Calculated properties

Q: What does DFT (PBE) give for Si-site As (site 6 of 6) in CSi3 (P3m1) (1 in 24)?
A: The unit-cell parameter a is 3.439 Å, the c is 11.72 Å, the average nearest-neighbor distance at the 4-coordinate dopant site is 2.344 Å and the per-atom volume change ΔV/V0 is 0.678 %.

Task: estimate the DFT (PBEsol) result for the orthorhombic zirconium ruthenium phosphide (001) surface (7.3 Å film).
Answer: ⟨dNN⟩ 2.455 Å, height difference between the highest and lowest nuclei in the film 6.035 Å and separation of the closest pair of atoms 2.328 Å

Task: estimate the DFT (PBE) result for a 2D form of YBiTe3 (R3m) (1 layer) (remark: doubtful).
Answer: conduction band minimum below the vacuum level 4.76 eV

Q: What does GFN1-xTB (tight binding) give for In4PAs2Sb (Pmm2)?
A: The V/N is 29.0 A^3/atom.

Task: estimate the GLLB-SC result for wurtzite gallium monophosphide (P6_3mc).
Answer: calculated smallest direct gap 2.137 eV
In experiments on GaP (P63mc), the band gap is 2.19 eV (nanostructure, film, 10 K, photoluminescence excitation).

Task: estimate the DFT (PBEsol) result for TiCu (P-6m2).
Answer: heat of formation 0.10 eV per atom
Experiment gives TiCu (P4/nmm) a formation enthalpy of -0.1153 eV/atom (calorimetry).

Task: estimate the BLYP result for CsRbSnI6 (F-43m).
Answer: heat of formation -0.95 eV per atom

Q: What does PET-MAD-S 1.6+D3(BJ) (machine-learned potential) give for WMo3SSe7 (Cm)?
A: The V/N is 20.4 A^3/atom.

Task: estimate the HSE06@PBE result for a 2D form of InGaS2 (R3m) (2 layers) (remark: doubtful).
Answer: conduction band minimum below the vacuum level 4.04 eV

Task: estimate the LAK result for SrSi6 (Cmcm) (remark: doubtful: it includes the strain energy of another functional's geometry).
Answer: heat of formation 0.06 eV per atom

Q: What does DFT (PBEsol) give for a thin (001)-oriented layer of KI (potassium iodide) (about 10 Å thick, with Cs for the outermost K)?
A: The ⟨dNN⟩ is 3.502 Å, the vertical height h between the lowest and highest atoms is 7.607 Å and the first-neighbor distance from a substitutional site to the film's host atoms is 3.509 Å.

Task: estimate the DFT (PBE) result for bixbyite In2O3 (Ia-3).
Answer: calculated largest energy gap near the Fermi level 0.914 eV and calculated energy gap between occupied and unoccupied states 0.914 eV
In the lab, it shows a band gap of 2.6 eV (cubic, indirect, forbidden).

Q: What does r²SCAN+D3(BJ)-ATM give for Si-site In in 3C-carborundum (1 in 27)?
A: The substitution energy is 4.63 eV.

Task: estimate the DFT (PBEsol) result for the (010) surface of SnGeSi4 (Imm2) (4.0 Å film, hydrogen-capped).
Answer: conduction band minimum below the vacuum level 3.27 eV

Q: What does RPBE give for the SnGe3 (11-20) surface (R3m) (8.3 Å film, hydrogen-capped) (remark: doubtful: it includes the strain energy of another functional's geometry)?
A: The excess energy per unit surface area vs. the bulk and free H2 molecules is 0.343 J/m2.

Q: What does DFT (PBE) give for YF3 (yttrium(III) fluoride) (Pm-3m)?
A: The total (electronic + ionic) dielectric constant is 6.4.
As measured, YF3 (Pnma) has a static permittivity of 15.8 (along c, 295 K, polarized infrared reflectance).

Q: What does DFT (PBE) give for the MgZr2O5 (001) surface (Cmcm) (15.6 Å film) (remark: doubtful: it includes the strain energy of another functional's geometry)?
A: The surface energy σ is 1.43 J/m2.

Q: What does PBE+D3(BJ) give for a sheet of Al2TeSe (R3m) (3 layers) (remark: doubtful)?
A: The VBM depth below vacuum is 4.89 eV.

Q: What does DFT (PBEsol) give for the CoNiSi2 (010) surface (Pmc2_1) (17.3 Å film)?
A: The surface energy σ is 3.29 J/m2.

Task: estimate the DFT (PBE) result for a thin (110)-oriented layer of FeAl (iron monoaluminide) (about 8 Å thick, with V for the outermost Al) (remark: doubtful).
Answer: ⟨dNN⟩ 2.429 Å, vertical height h between the lowest and highest atoms 6.077 Å and first-neighbor distance from a substitutional site to the film's host atoms 2.359 Å

Task: estimate the DFT (PBE) result for ZnCdAl4O8 (F-43m).
Answer: one-third of the trace of the high-frequency dielectric tensor 3.598, long-wavelength refractive index n∞ averaged over polarisation directions 1.897 and double refraction (ne − no) 0.000

Task: estimate the MACE-MPA-0 (machine-learned potential) result for Ag3Cd (P6_3/mmc).
Answer: heat of formation -0.06 eV per atom

Q: What does PET-OMat-S (machine-learned potential) give for InAl3GaSb5 (Pm)?
A: The V/N is 31.4 A^3/atom.

Task: estimate the DFT-LDA result for a 2D form of Sb2SeTe2 (under +1.2% of biaxial strain in its plane).
Answer: conduction band minimum below the vacuum level 4.68 eV